First-principles data

Ba2CdAsBi (Cmc2_1) was studied in r2SCAN meta-GGA, where its lattice parameter a equals 4.795 Å, its cell length b equals 17.77 Å and its unit-cell edge length c equals 8.547 Å.
LuY3La2O9 (P3m1) was studied in r2SCAN meta-GGA, where its lattice parameter a equals 3.741 Å and its unit-cell edge length c equals 17.78 Å.
Within r2SCAN meta-GGA, a Br-on-S substitution in CdCu2SiS2Se2 (C2) (1 of 8 replaced) is found to have a lattice parameter a of 11.93 Å, a cell length b of 5.677 Å, a unit-cell edge length c of 5.662 Å, an average bond length at the dopant site (4 nearest neighbors) of 2.987 Å and a relative change in volume per atom of 3.171 %.
A Ca-on-Ho substitution in Bi2HoO4Cl (P4/mmm) (1 of 4 replaced) was studied in DFT (PBEsol), where its lattice parameter a equals 3.836 Å, its unit-cell edge length c equals 8.838 Å, its average bond length at the dopant site (8 nearest neighbors) equals 2.418 Å and its relative change in volume per atom equals -0.254 %.
Ni2Pt2Co (I4mm) was studied in r2SCAN meta-GGA, where its lattice parameter a equals 2.681 Å and its unit-cell edge length c equals 17.66 Å.
Within r2SCAN meta-GGA, MoV2Si (P4_2/mmc) is found to have a lattice parameter a of 4.709 Å and a unit-cell edge length c of 4.840 Å.
Within DFT (PBEsol), ScAuAl (P-62c) (remark: doubtful: the k-mesh, or the interpolation on it, may be too coarse) is found to have a lattice parameter a of 7.114 Å and a unit-cell edge length c of 7.437 Å. In the lab, it shows a = 7.229, c = 7.242 Å (single crystal, 295 K, single-crystal X-ray diffraction).
In3GaN4 (I-42m) was studied in r2SCAN meta-GGA, where its lattice parameter a equals 4.877 Å and its unit-cell edge length c equals 9.707 Å.
A Ti-on-Sc substitution in Cu2ScSi2 (I4/mmm) (1 of 5 replaced) was studied in r2SCAN meta-GGA, where its lattice parameter a equals 3.771 Å, its unit-cell edge length c equals 10.06 Å, its average bond length at the dopant site (16 nearest neighbors) equals 3.012 Å and its relative change in volume per atom equals -1.441 %.
Within rVV10, Te2P2S (C2/m) is found to have a lattice parameter a of 6.667 Å, a cell length b of 3.836 Å, a unit-cell edge length c of 9.813 Å, a mass density of 4.744 g/cm^3, an average nearest-neighbour interatomic distance of 2.699 Å and an average distance from P to its 6 nearest neighbors of 2.712 Å.
Within r2SCAN meta-GGA, Au substituting for Co (next to 4 Co and 8 Pt) in FeCo2Pt3Ni2 (P4mm) (12.5% Au) is found to have a lattice parameter a of 2.774 Å, a unit-cell edge length c of 13.53 Å, an average bond length at the dopant site (12 nearest neighbors) of 2.754 Å and a relative change in volume per atom of 1.823 %.
A Pt-on-Fe substitution in Al7Co2Fe2 (C2/m) (1 of 6 replaced) was studied in DFT (PBEsol), where its lattice parameter a equals 6.147 Å, its cell length b equals 7.423 Å, its unit-cell edge length c equals 6.476 Å, its average bond length at the dopant site (11 nearest neighbors) equals 2.608 Å and its relative change in volume per atom equals 1.581 %.
Within r2SCAN meta-GGA, an O-on-F substitution (5-fold site) in CuFr2F5 (P4/mmm) (20% O-doped) is found to have a lattice parameter a of 6.667 Å, a unit-cell edge length c of 4.101 Å, a mean nearest-neighbor distance dNN of the dopant site of 1.838 Å and a relative change in volume per atom of 1.027 %.
A Co-on-Fe substitution in AlFeBi2O6 (R-3) (1 of 4 replaced) was studied in r2SCAN meta-GGA (remark: not the ground state), where its lattice parameter a equals 5.524 Å, its unit-cell edge length c equals 13.14 Å, its average bond length at the dopant site (6 nearest neighbors) equals 2.029 Å and its relative change in volume per atom equals -0.299 %.
Within r2SCAN meta-GGA, ZrTiTe3 (P-1) is found to have a lattice parameter a of 3.966 Å, a cell length b of 7.194 Å and a unit-cell edge length c of 9.903 Å.
Within r2SCAN meta-GGA, a Cs-on-Rb substitution in ZrAg2Rb2Se2Te2 (C2) (1 of 8 replaced) is found to have a lattice parameter a of 6.415 Å, a cell length b of 14.57 Å, a unit-cell edge length c of 6.407 Å, an average bond length at the dopant site (18 nearest neighbors) of 4.156 Å and a relative change in volume per atom of 0.804 %.
Hf2CN (I4_1/amd) was studied in r2SCAN meta-GGA, where its lattice parameter a equals 4.576 Å and its unit-cell edge length c equals 9.207 Å.
A Mg-on-Al substitution in cubic Al3Ti (1 of 24 replaced) was studied in r2SCAN meta-GGA, where its lattice parameter a equals 3.969 Å, its average bond length at the dopant site (12 nearest neighbors) equals 2.834 Å and its relative change in volume per atom equals 0.944 %.
A P-on-O substitution (site 2 of 3) in Sc2Ba2O5 (Pbam) (1 of 20 replaced) was studied in HSE06 hybrid DFT, where its lattice parameter a equals 5.987 Å, its cell length b equals 11.81 Å, its unit-cell edge length c equals 4.134 Å, its average bond length at the dopant site (2 nearest neighbors) equals 2.468 Å and its relative change in volume per atom equals 4.283 %.
Within DFT (PBEsol), a Pt-on-Ir substitution in CoIr2Ru3 (P-3m1) (5.56% Pt-doped) is found to have a lattice parameter a of 2.661 Å, a unit-cell edge length c of 12.90 Å, an average bond length at the dopant site (12 nearest neighbors) of 2.695 Å and a relative change in volume per atom of 0.121 %.
Within r2SCAN meta-GGA, a Mg-on-Ag substitution in AgPd3Ca2As4 (P-4m2) (1 of 4 replaced) is found to have a lattice parameter a of 4.326 Å, a unit-cell edge length c of 10.48 Å, an average bond length at the dopant site (4 nearest neighbors) of 2.637 Å and a relative change in volume per atom of 0.145 %.
SrMgZnGa2 (I-4m2) was studied in r2SCAN meta-GGA, where its lattice parameter a equals 4.405 Å and its unit-cell edge length c equals 11.29 Å.
Zn2HgMg2Se5 (I-4m2) was studied in HSE06 hybrid DFT, where its lattice parameter a equals 4.161 Å, its unit-cell edge length c equals 29.61 Å, its mass density equals 5.020 g/cm^3, its average nearest-neighbour interatomic distance equals 2.529 Å and its shortest interatomic distance equals 2.485 Å.
Within r2SCAN meta-GGA, a Cd-on-Cu substitution in SnCuScS3 (P2_1/m) (1 of 6 replaced) is found to have a lattice parameter a of 3.879 Å, a cell length b of 9.845 Å, a unit-cell edge length c of 6.726 Å, an average bond length at the dopant site (4 nearest neighbors) of 2.485 Å and a relative change in volume per atom of 2.674 %.